{"formula": "Ruddlesden–Popper Sr3Ti2O7", "xc": "PBE0", "volume [Å³/atom]": 13, "experiment": "volume 12.92 Å³/atom (diffraction)"}
{"formula": "Tl3VS4", "sg": "I-43m, no. 217", "case": "geometry: r2SCAN-rVV10", "xc": "G0W0 and the Bethe-Salpeter equation, for the lowest exciton, which may be dark or indirect", "calculated optical gap [eV]": 2.63, "experiment": "band gap 1.8 eV"}
{"formula": "BaMn2Sb2", "sg": "I4/mmm, no. 139", "xc": "PBE+D3", "remark": "D3 may have made this false", "spin moment of Mn [μB]": 3.62, "experiment": "ordered moment 3.83 μB (tetragonal ThCr2Si2-type, single crystal, for Mn, 6 K, single-crystal neutron diffraction)"}
{"formula": "β-Ge3N4", "xc": "B3LYP", "lattice constant a [Å]": 8.097, "lattice constant c [Å]": 3.104, "experiment": "a = 8.038, c = 3.074 Å (powder)"}
{"formula": "Cu3SbSe3", "sg": "Pnma, no. 62", "xc": "OFR2", "formation energy [eV/atom]": -0.1, "experiment": "formation enthalpy -164 kJ/mol (at 298 K, by electromotive force measurements)"}
{"formula": "otavite (CdCO3)", "sg": "R-3c", "xc": "vdW-DF3-opt2, Reuss's bound, as under hydrostatic pressure", "bulk modulus [GPa]": 94, "experiment": "bulk modulus 98 GPa (powder, 295 K, X-ray P-V data to 7.3 GPa)"}
{"formula": "orthorhombic AgNbO3", "sg": "Pbcm, no. 57", "xc": "HSE06", "calculated band gap [eV]": 3.3, "experiment": "band gap 2.8 eV (polycrystal, UV-vis absorption)"}
{"formula": "T′-phase Nd2CuO4", "xc": "SCAN", "formation energy [eV/atom]": -2.9}
{"formula": "mcconnellite (CuCrO2)", "xc": "r²SCAN+U", "remark": "in its own antiferromagnetic order", "net magnetic moment [μB/atom]": 0.0}
{"formula": "Na3VB6O13", "sg": "P212121, no. 19", "xc": "HSEsol", "volume [Å³/atom]": 11, "experiment": "volume 10.77 Å³/atom (273 K, diffraction)"}
{"formula": "B2 CsAu", "xc": "PBE0", "calculated least direct gap [eV]": 2.59}
{"formula": "Heusler Ru2MnGe", "xc": "PET-OMat (a learned potential that was trained on PBE), at its own relaxed structure and not DFT's", "volume [Å³/atom]": 14}
{"formula": "Cr2GeC MAX phase", "sg": "P63/mmc, no. 194", "xc": "RPBE", "remark": "in its own antiferromagnetic order", "net magnetic moment [μB/atom]": 0.0}
{"formula": "RbCu2VS4", "sg": "Ama2", "xc": "optB88-vdW", "formation energy [eV/atom]": -0.9}
{"formula": "MAX-phase Cr2AlC", "xc": "r²SCAN+D4", "longitudinal speed of sound [km/s]": 8.16, "transverse speed of sound [km/s]": 5.08, "Debye temperature [K]": 746, "experiment": "longitudinal speed of sound 7.55 km/s (211 MAX phase), transverse speed of sound 4770 m/s, or 4.77 km/s (211 MAX phase), Debye temperature 644 K (211 MAX phase, from elastic constants)"}
{"formula": "zinc blende CuI", "xc": "r²SCANh", "lattice constant a [Å]": 6.040, "experiment": "a = 6.09 Å (300 K)"}
{"formula": "alpha-BaZn2As2", "sg": "Pnma", "xc": "LDA", "formation energy [eV/atom]": -0.7}
{"formula": "CsInTe2", "sg": "C2/c, no. 15", "xc": "r²SCAN0", "volume [Å³/atom]": 44, "experiment": "volume 42.56 Å³/atom (293 K, diffraction)"}
{"formula": "NaBrO3", "sg": "P213", "xc": "revPBE+D3", "volume [Å³/atom]": 15, "experiment": "volume 15.09 Å³/atom (diffraction)"}
{"formula": "Na2Ti2As2O", "sg": "I4/mmm, no. 139", "xc": "r²SCAN+D4", "remark": "in its own antiferromagnetic order", "net magnetic moment [μB/atom]": 0.0}
{"formula": "Tl3AsS4 fangite", "case": "geometry: r2SCAN-rVV10", "xc": "B3LYP", "remark": "it relaxed far from the starting structure", "calculated band gap [eV]": 2.6, "experiment": "band gap 1.8 eV"}
{"formula": "Au2HfAl", "sg": "Fm-3m", "xc": "B3LYP", "lattice constant a [Å]": 6.668, "experiment": "a = 6.55 Å (Cu2AlMn type, from two-phase alloy of this nominal composition, X-ray powder diffraction)"}
{"formula": "L12 CoPt3", "xc": "revPBE", "remark": "in its own antiferromagnetic order", "net magnetic moment [μB/atom]": 0.0, "experiment": "saturation moment per atom 0.7 μB"}
{"formula": "monoclinic ZnWO4", "xc": "r²SCAN0", "Debye temperature [K]": 410}
{"formula": "berthierite (FeSb2S4)", "xc": "r2SCAN", "longitudinal speed of sound [km/s]": 3.68, "transverse speed of sound [km/s]": 2.18, "Debye temperature [K]": 250, "experiment": "Debye temperature 247 K (orthorhombic berthierite, ceramic, calorimetric, heat capacity below 6 K)"}
{"formula": "beta-Bi2Mo2O9", "xc": "PBE+U", "lattice constant a [Å]": 12.036, "lattice constant b [Å]": 10.994, "lattice constant c [Å]": 17.093, "cell angle β [degrees]": 134.50}
{"formula": "LiFePO4", "sg": "Pnma, no. 62", "xc": "PBEsol", "remark": "in its own antiferromagnetic order", "net magnetic moment [μB/atom]": 0.0, "experiment": "saturation moment per atom 0.6286 μB (orthorhombic olivine, single crystal, in a saturating field, 5 K, pulsed-field magnetization)"}
{"formula": "spinel CdCr2S4", "sg": "Fd-3m, no. 227", "xc": "PBEsol", "lattice constant a [Å]": 10.150, "experiment": "a = 10.19 Å (spinel)"}
{"formula": "antifluorite Mg2Pb", "xc": "r2SCAN", "lattice constant a [Å]": 6.813, "experiment": "a = 6.84 Å (fluorite type)"}
{"formula": "tetragonal BaO2", "sg": "I4/mmm", "xc": "r²SCAN+D4", "lattice constant a [Å]": 3.801, "lattice constant c [Å]": 6.835, "experiment": "a = 5.351 Å (tetragonal)"}
{"formula": "KInSe2", "sg": "C2/c, no. 15", "xc": "HSE06+D3", "remark": "it relaxed far from the starting structure", "formation energy [eV/atom]": -1.1}
{"formula": "CaB4O7", "sg": "P21/c", "xc": "PET-OMat (a learned potential that was trained on PBE), at its own relaxed structure and not DFT's", "volume [Å³/atom]": 10}